First-principles data

At the SevenNet-l3i5 (machine-learned potential) level, rhombohedral NaLiTa2O6 (R3, no. 146) shows a volume of 12.5 Å3/atom.

According to PBEsol, MnGa (P213) has a volume of 13.0 Å3/atom.

According to GFN1-xTB (tight binding), SnSi5 (P3m1) (-1.2% biaxial strain in the (0001) plane) has a volume of 23.0 Å3/atom.

At the PET-OMat-S (machine-learned potential) level, rhombohedral CaMnO3 (R-3, no. 148) shows a volume of 12.0 Å3/atom.

At the PBE level, trigonal MgZn2O3 (P3m1, no. 156) (at a pressure of 4 GPa) shows a volume of 11.9 Å3/atom.

At the PBE level, Al2PSb (R3m) shows a volume of 25.3 Å3/atom.

According to WC, cubic ZrO2 has a volume of 10.8 Å3/atom. When it is measured, the volume is 10.99 Å³/atom (diffraction).

At the PBE level, cubic CoAl (P2_13, no. 198) shows a volume of 12.1 Å3/atom.

At the PBE level, rhombohedral PbHg3Se2Te2 (R3m, no. 160) shows a volume of 28.1 Å3/atom.

According to r²SCAN, orthorhombic SnWO5 (Pmn2_1, no. 31) (-3% (010) biaxial strain) has a volume of 13.4 Å3/atom.

According to PBE, hexagonal Pd2SeTe (P-6m2, no. 187) (-2% (0001) biaxial strain) has a volume of 20.1 Å3/atom.

According to MACE-MPA-0 (machine-learned potential), monoclinic GdGa2AlO6 (Cm, no. 8) has a volume of 12.0 Å3/atom.